Calculated properties

crystal	space group	case	functional	remark	result	measured
platinum (Pt)	-	at 10 GPa	rSCAN	-	mean atomic volume 14.8 Å3/atom	Pt (Fm-3m) at ambient pressure: volume = 15.09 Å³/atom (diffraction)
In2AlGaP3As	Cm	-	r²SCAN+D3(BJ)-ATM	-	mean atomic volume 23.2 Å3/atom	-
ordered Mg0.5Zn0.5O	Pmm2	-	PBEsol	-	ε(0) 16.0	-
rocksalt tin selenide	Fm-3m	-	PBEsol	-	bulk modulus K 56 GPa	SnSe (alpha-SnSe, GeS type, orthorhombic Pnma): bulk modulus = 31.1 GPa (synchrotron powder XRD in DAC)
Cs2NaCoF6	Fm-3m	-	PET-OMat-S (machine-learned potential)	-	bulk modulus K 36 GPa	-
RuIrCo2	C2/m	-0.8% [010] uniaxial strain	PBEsol	-	calculated E_gap 0.00 eV	-
HfSiSe	P4/nmm	-2% biaxial strain in the (001) plane	PET-OMat-S (machine-learned potential)	doubtful: it relaxed to a cell whose proportions differ from the given one's by over 8%	mean atomic volume 20.0 Å3/atom	unstrained HfSiSe (P4/nmm): volume = 18.27 Å³/atom (diffraction)
YGaN2	R-3m	-	WC	-	electron effective mass 0.41 m0	-
Ti4CoAlN2	P-6m2	-1.5% [0001] uniaxial strain	r2SCAN	-	lattice parameter a 2.962 Å; lattice constant c 12.86 Å; crystallographic density Dx 5.189 g/cm³; average nearest-neighbour interatomic distance 2.223 Å; smallest first-neighbour distance of titanium 2.071 Å; first-shell Ti bond distance (max.) 2.097 Å	-
LaCu2InO4	C2/m	biaxially strained by +1% in the (001) plane	PBE	without LO-TO splitting	highest phonon wavenumber at q = 0 (without LO–TO splitting) 613 cm-1	-
YScInN3	Imm2	-	PBEsol	-	mean atomic volume 12.7 Å3/atom	-
TaWAl	P-6m2	-	PBEsol	-	mean atomic volume 16.5 Å3/atom	-
HfNbW2O8	C2/m	-	PBE	-	DOS within ~0.4 eV of EF 0.537 states/eV per atom	-
MoCrC2Se2	P2/m	-	SevenNet-0 (machine-learned potential)	without LO-TO splitting	highest phonon wavenumber at q = 0 (without LO–TO splitting) 716 cm-1	-
K2HF	P4/mmm	biaxially strained by +1% in the (110) plane	PET-MAD-S 1.6 (machine-learned potential)	-	mean atomic volume 20.4 Å3/atom	-
In2NP	P-6m2	-	PBE+D3(BJ)	-	E_form 0.72 eV per atom	-
MgZnSi2N4	P21	-4.5% [001] uniaxial strain	LDA	doubtful	direction-averaged hole mass mh (harmonic mean) 1.362 m0	-
ordered Hf0.75Zr0.25O2	I-42m	+2% [001] uniaxial strain	PBEsol	-	mean atomic volume 11.0 Å3/atom	-
beta-TaNO	P21/c	+0.75% [100] uniaxial strain	PET-MAD-S 1.6 (machine-learned potential)	-	mean atomic volume 10.7 Å3/atom	unstrained TaNO (P21/c): volume = 10.66 Å³/atom (diffraction)
PtCuSn2	Pnnm	-	PBE	-	mean atomic volume 20.0 Å3/atom	-
K2Ge2Cr2O7	P1	-	PBE+U	-	E_form -1.98 eV per atom	-
ordered Sn0.5Si0.5O2	P-421m	-	HSE06@PBE	-	calculated E_gap 3.59 eV	-
Pt2NiAg2Cu7	Pmmm	-	r2SCAN	doubtful: it includes the strain energy of another functional's geometry	E_form -0.01 eV per atom	-
Ga6P5As	C222	-	GFN1-xTB (tight binding)	-	minimum optical phonon frequency ω_min at the Γ point (imaginary modes negative) 77.79 cm-1	-
Ga4NPAs2	R3m	-	LDA	doubtful: it includes the strain energy of another functional's geometry	E_form -0.24 eV per atom	-
Mo2SSe2Te	P3m1	-	LDA	-	mean atomic volume 19.8 Å3/atom	-
ordered Ge0.5Si0.5O2	Cmmm	at 8 GPa	PBEsol	-	direction-averaged hole mass mh (harmonic mean) 1.250 m0	-
SnGe2Te3	Cm	-	PBEsol	-	lattice parameter a 14.14 Å; b-axis lattice constant 4.247 Å; lattice constant c 6.082 Å; crystallographic density Dx 6.466 g/cm³; average nearest-neighbour interatomic distance 2.871 Å; conventional unit-cell parameter β 114.6 deg	-
chalcopyrite AgGaS2	I-42d	at 4 GPa	PBEsol	doubtful	average ε∞ 7.525; static refractive index n(0) averaged over directions 2.743	AgGaS2 (chalcopyrite, I-42d) at ambient pressure: electronic permittivity = 5.7, refractive index = 2.4
ordered Ge0.75Sn0.25	P-3m1	-	r²SCAN+rVV10	-	mean atomic volume 25.6 Å3/atom	-
cubic strontium hafnate	Pm-3m	-	MACE-MPA-0 (machine-learned potential)	-	minimum optical phonon frequency ω_min at the Γ point (imaginary modes negative) -33.09 cm-1	-
AlB2	P6/mmm	+2.25% biaxial strain in the (10-10) plane	PET-OMAD-S (machine-learned potential)	-	minimum optical phonon frequency ω_min at the Γ point (imaginary modes negative) 243.6 cm-1	-